Simulation summary

1. Al1 Au1 Hf1 (space group F4̄3m, no. 216): DFT-r2SCAN ΔE_hull 26 meV atom⁻¹, E_coh 5.06 eV/atom, mass per unit volume 10.95 g/cc, formation energy with SOC -0.655 eV/atom
2. C₁₄H₁₀Cl₃NO₄ (space group C2, no. 5): r²SCAN+rVV10 cell volume per atom 11.2 Å3/atom
3. Ca1 Ge1 Hf1 O5 (space group C2/c, no. 15): DFT-r2SCAN Hf 5d PDOS per atom integrated over occupied states 1.7, occupied Hf 5d band center relative to the valence band maximum -2.89 eV, Ge 4s PDOS per atom integrated over occupied states 0.5, occupied Ge 4s band center relative to the valence band maximum -6.79 eV, Ge 4p PDOS per atom integrated over occupied states 1.0, occupied Ge 4p band center relative to the valence band maximum -3.96 eV
4. C₂₂H₂₂CoN₈O₆S₂ (space group P1̄, no. 2): r²SCAN+rVV10 stiffness coefficient c45 0.8 GPa, stiffness coefficient c46 1.7 GPa, stiffness coefficient c56 -1.8 GPa
5. Bi1 Pd4 Pt2 (space group C2/m, no. 12): DFT-r2SCAN average net Bader charge per Pd atom -0.07 e, average net Bader charge per Pt atom -0.23 e, average net Bader charge per Bi atom 0.76 e
6. Cr1 Ta4 Te4 (space group Pbam, no. 55): r²SCAN+rVV10 net spin moment 0.00 Bohr magnetons per atom
7. Cr1 K4 N2 O10 (space group P2₁/c, no. 14): DFT-r2SCAN hole effective mass along the b axis 7.1 m_0, c-axis hole effective mass 8.9 m_0
8. PdAg8Au3 (space group P2/m): DFT-r2SCAN reflectance at 450 nm 54 %, reflectance at 550 nm 74 %, reflectance at 633 nm 81 %, reflectance at 650 nm 82 %
9. In1 Ni5 (space group Cmmm, no. 65): DFT-r2SCAN stiffness coefficient c11 251 GPa, stiffness coefficient c12 149 GPa, stiffness coefficient c13 150 GPa, stiffness coefficient c22 235 GPa, stiffness coefficient c23 154 GPa, stiffness coefficient c33 242 GPa
10. Co2N (space group Pbcn): DFT-r2SCAN shortest Co–N bond length 1.87 Å
11. BaLuCuSe2S (space group Cmcm): DFT-HSE06 computed energy gap 1.82 eV
12. Ba2 Ge4 Ni5 (space group C2/m, no. 12): DFT-r2SCAN EFG tensor eigenvalue V_zz for Ba -7.29 ×10²¹ V/m², asymmetry parameter of the electric field gradient at Ba 0.40, modulus of the barium nuclear quadrupole coupling e²Qq/h 41.6 MHz, highest-frequency Ba NQR line 21.4 MHz
13. AgCu2InF8 (space group I-4): r²SCAN+U EFG tensor eigenvalue V_zz for Ag 3.54 ×10²¹ V/m², asymmetry parameter of the electric field gradient at Ag 0.00, EFG tensor eigenvalue V_zz for In 1.57 ×10²¹ V/m², asymmetry parameter of the electric field gradient at In 0.00, modulus of the indium nuclear quadrupole coupling e²Qq/h 29.2 MHz, highest-frequency In NQR line 4.87 MHz
14. Cr3 Mo1 V4 (space group Pmmm, no. 47): DFT-r2SCAN bare conduction-electron plasma energy E_p 5.48 eV, minimum Drude plasma frequency over polarization directions 4.36 eV, ħω of the lowest plasmon 10.68 eV, solar absorptance at zero transmittance 39 %, luminous transmittance of a 10 nm thick film 14 %, width of the hyperbolic region 0.00 eV
15. Cl6 Cu1 Rb1 Sc1 (space group C2, no. 5): r²SCAN+rVV10 density-of-states mass of conduction electrons 5.4 m_0, effective conduction band density of states (300 K) 3.2e+20 cm^-3, ΔE to next CB (same spin) 2.55 eV, energy of the opposite-spin conduction band minimum above the CBM 2.64 eV, valence-band hole effective mass 16 m_0, m_h* (DOS) 14 m_0
16. CsAu2UI8 (space group C2/m): r²SCAN+rVV10 average net Bader charge per Cs atom 0.85 e, average net Bader charge per Au atom -0.02 e, average net Bader charge per U atom 1.96 e, average net Bader charge per I atom -0.35 e
17. In3 La10 Sb3 (space group P6̄2m, no. 189): DFT-r2SCAN DOS(E_F) (with SOC) 0.61 per eV per atom
18. TiRh2Cd (space group P4/mmm): DFT-r2SCAN wavelength at the reflectance minimum 480 nm, dip reflectance 45 %
19. Rb1 S8 V4 (space group C2/m, no. 12): DFT-r2SCAN ΔE_f -1.18 eV/atom
20. B1 Mn1 Y1 (space group P4/nmm, no. 129): r²SCAN+rVV10 cell volume per atom 16.6 Å3/atom
21. Sc1 Se1 (space group P6₃/mmc, no. 194): DFT-r2SCAN reflectance at 450 nm 11 %, reflectance at 550 nm 57 %, reflectance at 633 nm 63 %, reflectance at 650 nm 64 %
22. Li5TaO5 (space group C2/c): DFT-r2SCAN average net Bader charge per Li atom 0.89 e, average net Bader charge per Ta atom 2.85 e, average net Bader charge per O atom -1.46 e
23. Ag1 Co1 Sc3 (space group Fmmm, no. 69): DFT-r2SCAN cell volume per atom 19.4 Å3/atom
24. Ca1 In3 Sn2 (space group Cmmm, no. 65): DFT-r2SCAN lightness (L*) 93, redness (a*) 0.00, b* (CIELAB color) 1, CIELAB chroma C* 1
25. Pd6 Sb1 Sn2 (space group P6̄2m, no. 189): DFT-r2SCAN ε″ (interband, 0.5 eV) 46, ε″ (interband, 0.75 eV) 50, ε″ (interband, 1 eV) 39, ε″ (interband, 1.25 eV) 28, ε″ (interband, 1.5 eV) 23, ε″ (interband, 2 eV) 19
26. Ag2 Cu1 P1 S4 (space group I4̄, no. 82): DFT-r2SCAN effective mass of electrons 0.25 m_0
27. Nb1 Pd2 (space group I4/mmm, no. 139): DFT-r2SCAN ΔE_f -0.39 eV/atom
28. Au1 Ca2 Ga3 Pd4 (space group P4̄m2, no. 115): DFT-r2SCAN Ga 4p PDOS per atom integrated over occupied states 2.3, occupied Ga 4p band center relative to the Fermi level -2.98 eV
29. Sr2Nb2O5N (space group P4/mmm): DFT-r2SCAN ΔE_f -2.84 eV/atom
30. Bi1 Ga1 Nb2 Rh2 (space group I4̄2d, no. 122): DFT-r2SCAN effective mass of electrons 0.31 m_0
31. La3 Ni2 O7 (space group I4/mmm, no. 139): r²SCAN+U μ_0M_s 0.23 T, spin polarisation at the Fermi level 100 %
32. Cr1 O4 Ta1 (space group I4₁md, no. 109): r²SCAN+U G 115 GPa, E 296 GPa, lateral contraction ratio ν 0.29, mass per unit volume 7.54 g/cc, B 232 GPa, universal elastic anisotropy index 1.5 [expt.: Cr1 O4 Ta1 (alloy, P42/mnm): shear modulus = 107 GPa, Young's modulus = 268 GPa, bulk modulus = 181 GPa]